Compound, Space group, Case, Method, Remark, Result, measured
B1 LiH, -, -3% uniaxial deformation along [110], GW (G₀W₀@PBE), -, computed band gap 4.6 eV, -
tetragonal Cs2NaLaCl6, P4/mmm, "P4/mmm site ordering, fraction of unlike pairs = 33%", PBEsol, -, computed band gap 3.1 eV, -
beta-K2CO3, -, "[010] axis strained by +1.5%, remaining dimensions unchanged", r2SCAN, -, "computed direct gap Eg,dir 4.590 eV", -
tetragonal CeFeCoP2, I-4m2, -, PBE, -, DOS near EF (about ±0.2 eV) 1.254 states/eV per atom, -
orthorhombic PbSnSSe, Pmm2, "+1.2% shear, axes [100] and [010]", PBE, -, mean NN distance 2.900 Å; shortest Sn–X distance (X in the first shell) 2.894 Å; longest Sn–neighbour distance in the first coordination sphere 3.162 Å, -
trigonal Ca2NF, P-3m1, -, SevenNet-0+D3(BJ) (machine-learned potential), -, softest optical mode frequency at q = 0 (negative if unstable) 47.93 1/cm, -
rhombohedral Hf2Ta3C5, R-3m, -, optB88-vdW, -, DOS near EF (about ±0.2 eV) 0.261 states/eV per atom, -
orthorhombic Ni3Pd, Pmmn, -, PBE, -, spin polarization P close to the Fermi level -83.03 %; maximum site-projected spin moment 0.788 μ_B; structural energy difference relative to the Fm-3m form -73.36 meV atom⁻¹, -
groutite (HMnO2), -, -, PBE, doubtful, maximum site-projected spin moment 2.934 μ_B, -
CSi3, P3m1, -1% biaxial strain in the (0001) plane, SevenNet-0 (machine-learned potential), -, volume per atom 14 A^3/atom, -
trigonal In2GaSeS3, P3m1, +1.5% uniaxial deformation along [11-20], r2SCAN+D3(BJ), -, computed band gap 0.0 eV, -
HfSe2, -, 2D slab, PBE+D3(BJ), -, ionization energy 5.5 eV, -
hexagonal Mg2ZnO3, P63mc, -, r2SCAN, -, volume per atom 12 A^3/atom, -
In3Ag5O4, C2/m, -, r2SCAN, doubtful: it relaxed to a cell whose proportions differ from the given one's by over 8%, volume per atom 19 A^3/atom, -
orthorhombic Ga4PAs2Sb, Pmm2, -, vdW-DF, -, volume per atom 26 A^3/atom, -
monoclinic SnO2, C2/c, -, PBE, -, volume per atom 17 A^3/atom, SnO2 (P42/mnm): volume 11.91 Å³/atom (diffraction)
HfOTe, P-6m2, on the lattice of PtOTe, LDA, "doubtful: a control may not isolate what it is meant to, or may not be quite as described", DOS near EF (about ±0.2 eV) 0.061 states/eV per atom, -
trigonal HgHfNSb, P3m1, -, PBEsol, -, computed band gap 0.0 eV, -
NbWS4, Cm, +2.4% uniaxial strain along [001], GFN1-xTB (tight binding), -, DOS near EF (about ±0.2 eV) 0.727 states/eV per atom; total energy per atom referenced to zero strain 3.994 meV atom⁻¹; uniaxial stress (tension positive) 3.196 GPa, -
cubic Fe, Im-3m, ferromagnetic (001) sheets with alternating magnetization, PBEsol, doubtful: it includes the strain energy of another functional's geometry, total energy with respect to the ferromagnetically initialised solution 448.1 meV per Fe atom, -
cubic PdMn, Pm-3m, lattice parameters set to NiMn values, PBEsol, -, mean NN distance 2.486 Å; average of the 8 shortest interatomic distances from the Pd site 2.486 Å, -
Rb6GaAlO6, Cm, -3.6% biaxial strain in the (001) plane, MACE-MPA-0 (machine-learned potential), -, total energy per atom referenced to zero strain 7.016 meV atom⁻¹; mean in-plane stress σ∥ (positive = tensile) -1.469 GPa, -
PtSi, P213, -, PET-OMAD-S (machine-learned potential), -, volume per atom 15 A^3/atom, PtSi (Pnma): volume 14.79 Å³/atom (diffraction)
trigonal CoRhAl, P3m1, -, MACE-MPA-0 (machine-learned potential), -, volume per atom 13 A^3/atom, -